PBEsol gives ordered RbI0.25Br0.75 in Pm-3m, #221 a static εr of 6.

non-SCC DFTB (tight binding) gives beta-cristobalite SiO2 in I-42d a volume of 14 Å3/atom. In experiments on SiO2 (P3221), the volume is 12.56 Å³/atom (diffraction).

LDA predicts that NiTe in P63/mmc (on the lattice of PdTe) has a net magnetization of 0.0 μB/atom.

PET-MAD-S 1.6 (machine-learned potential) gives VNbCB in P3m1, #156 a frequency of the lowest Γ-point optical mode (negative values denote imaginary frequencies) of 245.3 cm-1.

PET-OMat-S (machine-learned potential) gives rhombohedral Al4C3 in R-3m (-0.8% biaxial strain in the (0001) plane) a frequency of the lowest Γ-point optical mode (negative values denote imaginary frequencies) of 160.4 cm-1, a direction-averaged lattice contribution to the thermal conductivity at room temperature of 25.17 W/(m K), a lattice contribution to the thermal conductivity normal to the c axis at room temperature of 27.22 W/(m K), a κL along the c axis at room temperature of 21.06 W/(m K) and an average κL at room temperature (isotopically pure) of 25.23 W/(m K).

LDA gives CdSeO3 in R-3c a volume of 14 Å3/atom. Measurements on CdSeO3 (Pnma) find a volume of 13.43 Å³/atom (298 K, diffraction).

PET-MAD-S 1.6 (machine-learned potential) predicts that rocksalt calcium telluride in Fm-3m, #225 (at 4 gigapascals) has a direction-averaged lattice contribution to the thermal conductivity at room temperature of 16.37 W/(m K) and an average κL at room temperature (isotopically pure) of 17.34 W/(m K).

PBEsol predicts that c-boron nitride (biaxially strained by +0.5% in the (111) plane) has a hole effective mass (harmonic mean over directions) of 0.520 m₀, a Hill-averaged shear modulus GH of 383.7 GPa, an isotropic Young's modulus in the Voigt–Reuss–Hill (VRH) scheme of 857.2 GPa, an energy relative to the unstrained structure of 0.937 meV per atom and a mean biaxial stress (tension positive) of 5.194 GPa. Measurements on unstrained BN (cubic (c-BN), F-43m) find a Young's modulus of 909 GPa. Measurements on unstrained BN (cubic, F-43m) find a shear modulus of 409 GPa (isotropic average).

PET-OMat-S (machine-learned potential) predicts that titanium niobium nitride (Ti3NbN4) in Pm-3m, #221 has a formation enthalpy of -1.6 eV/atom.

WC predicts that YCo3B2 in P6/mmm has a mean density of states in a window of roughly ±0.4 eV centred on EF of 0.640 states/eV per atom.

PBEsol gives K2Sb2Al2O7 in P-3m1, #164 a volume of 17 Å3/atom. Experiment gives K2Sb2Al2O7 (P-3m1) a volume of 17.00 Å³/atom (293 K, diffraction).

GW (G0W0@PBE) predicts that cubic lithium iodide (uniaxially strained by +2% along [001]) has a computed band-gap energy of 6.0 eV. When unstrained LiI (Fm-3m) is measured, the band gap is 6.0 eV.

rev-vdW-DF2 gives cobalt scandium silicide (Co2ScSi2) in I4/mmm, #139 a mean density of states in a window of roughly ±0.2 eV centred on EF of 0.512 states/eV per atom.

LAK gives Be2AlRh3 in P-3m1 a mean density of states in a window of roughly ±0.4 eV centred on EF of 0.313 states/eV per atom.

LDA predicts that Li2PdAl intermetallic in F-43m, #216 has an incompressibility of 81 GPa.

PBEsol gives gallium antimonide-I (biaxially strained by +2.4% in the (001) plane) an incompressibility of 46 GPa. As measured, unstrained GaSb (F-43m) has a bulk modulus of 57 GPa.